DFT results

DFT-PBEsol run on zinc telluride (ZnTe) (Pmmn) finished: lowest optical phonon at the zone centre (negative if imaginary) = 31.40 cm⁻¹, mean lattice thermal conductivity at 300 K = 2.775 W/(m K), mean lattice thermal conductivity at 300 K with a single isotope of each element = 2.818 W/(m K); vs measured: ZnTe (F-43m): thermal conductivity 18 W/(m K) (300 K)